Computed values

Crystal & Symmetry & Functional & Result & observed \\
\hline
F$_6$IRb & #186 & DFT (PBE) & calculated band gap 4.37 eV & - \\
Na2(OH)I & C2/m & DFT (PBE) & formation energy -1.28 eV per atom & - \\
cobalt manganite (CoMn$_2$O$_4$) & #141 & a study of an altermagnet's splitting in HSE06 (with r2SCAN+U's k-mesh correction) & mean altermagnetic splitting in HSE06 0.036 eV & - \\
CoCs$_3$CuO$_5$ & #2 & DFT (r2SCAN) & volume 22.1 Å³ per atom & - \\
Ge$_3$LiMn$_8$ & #119 & DFT (r2SCAN) & density 6.64 g/cm³; cohesive energy 3.41 eV/atom; states at Fermi level 0.44 per eV per atom & - \\
Sc4NiSi5 & Pmmn & DFT (PBE) & energy above competing phases 29 meV/atom; cohesive energy 5.18 eV/atom; states at Fermi level 0.55 per eV per atom & - \\
BrCsO$_3$Sb$_2$ & #42 & r2SCAN+rVV10 & magnetic moment 0.00 μB per atom & - \\
Cr3FeB2 & Fdd2 & DFT (PBE) & shear modulus 197 GPa; Young's modulus 483 GPa & - \\
copper indium phosphorus selenide (CuInP$_2$Se$_6$) & #163 & DFT (r2SCAN) & formation energy -0.29 eV per atom & - \\
Ag6Sn5Se8 & P3m1 & DFT (PBE) & density 6.46 g/cm³; energy above competing phases 42 meV/atom; cohesive energy 2.97 eV/atom & - \\
Ba4SbI5 & Immm & r2SCAN+rVV10 & formation energy -1.84 eV per atom & - \\
LuCu5S4 & C2/m & DFT (r2SCAN) & volume 16.6 Å³ per atom & - \\
B$_4$Li$_3$N$_5$ & #8 & DFT (r2SCAN) & density 2.10 g/cm³; cohesive energy 5.47 eV/atom & - \\
Ca2AuBi & Amm2 & r2SCAN+rVV10 & shear modulus 16 GPa; Young's modulus 43 GPa & - \\
rhombohedral bismuth iron oxide & #161 & HSE06+D3 & volume 12.1 Å³ per atom & volume 12.48 Å³/atom (diffraction) \\
calcium iodate (Ca(IO$_3$)$_2$) & #15 & DFT (r2SCAN) & density 4.43 g/cm³; energy above competing phases 33 meV/atom; cohesive energy 3.49 eV/atom & Ca(IO3)2 (lautarite, P21/c): density 4.5 g/cm³ (measured specific gravity) \\